BNb2 (space group #58) was studied in MACE-MPA-0 (machine-learned potential), where its mean atomic volume equals 15 Å3/atom.
Within GGA-PBEsol, TiCoGe2 (space group P4/nmm) is found to have a mean atomic volume of 14 Å3/atom.
dimanganese boride (space group #70) was studied in r²SCAN, where its mean atomic volume equals 9 Å3/atom. When Mn2B (I4/mcm) is measured, the volume is 9.29 Å³/atom (diffraction).
Within r²SCAN, Ca6SiGeN6 (space group R3) is found to have a mean atomic volume of 16 Å3/atom.
CaN6Zr5 (space group #12) was studied in r²SCAN, where its mean atomic volume equals 12 Å3/atom.
Pd8Zn2Sb (space group C2/m) was studied in r²SCAN, where its mean atomic volume equals 15 Å3/atom.
Within r²SCAN+SOC, Al2LaRh (space group #63) is found to have a mean atomic volume of 21 Å3/atom.
Within SevenNet-l3i5 (machine-learned potential), cotunnite (PbCl2) (space group Pnma) (remark: doubtful: it relaxed to a cell whose proportions differ from the given one's by over 8%) is found to have a mean atomic volume of 31 Å3/atom. As measured, PbCl2 (Pnma) has a volume of 25.91 Å³/atom (diffraction).
Within GGA-PBEsol, Ag3Al4 (space group R-3m) is found to have a mean atomic volume of 16 Å3/atom.
Within GGA-PBEsol, As3Ga6P2Sb (space group #8) is found to have a mean atomic volume of 23 Å3/atom.
Pt2In3Ga (space group Pn-3m) was studied in GGA-PBEsol, where its mean atomic volume equals 20 Å3/atom.
Within EAM (force field), CuNiTi4 (space group #123) (remark: doubtful: it relaxed to a cell whose proportions differ from the given one's by over 8%) is found to have a mean atomic volume of 16 Å3/atom.
Within r²SCAN, D019 trititanium aluminide is found to have a mean atomic volume of 17 Å3/atom. In the lab, Ti3Al (P63/mmc) shows a volume of 16.72 Å³/atom (300 K, diffraction).
Nb2O5 (space group C2/m) was studied in GGA-PBEsol, where its mean atomic volume equals 18 Å3/atom. As measured, Nb2O5 (C2/c) has a volume of 11.91 Å³/atom (diffraction).
Within r²SCAN, RbNbCl6 (space group R-3) is found to have a mean atomic volume of 28 Å3/atom.
K2Sc2TeSeS2 (space group Cm) was studied in GGA-PBEsol, where its mean atomic volume equals 25 Å3/atom.
copper(II) hexafluorozirconate (space group #12) was studied in CHGNet 0.3.0+D3(BJ) (machine-learned potential), where its mean atomic volume equals 16 Å3/atom.
Within HSEsol, BaIn4LaSr2 (space group #139) is found to have a mean atomic volume of 33 Å3/atom.
Within rVV10, BiPS (space group #1) (remark: doubtful: it relaxed to a cell whose proportions differ from the given one's by over 8%) is found to have a mean atomic volume of 26 Å3/atom.
Within r²SCAN, CrTaTi (space group #74) is found to have a mean atomic volume of 15 Å3/atom.
Within MACE-MPA-0+D3(BJ) (machine-learned potential), MgCdS2 (space group Cm) is found to have a mean atomic volume of 24 Å3/atom.
MgYCu (space group P-62m) was studied in HSEsol, where its mean atomic volume equals 21 Å3/atom.
barium gallate (space group #227) was studied in MS-B86bl, where its mean atomic volume equals 14 Å3/atom.
NaLi3H4Se4 (space group P2) was studied in HSE, where its mean atomic volume equals 20 Å3/atom.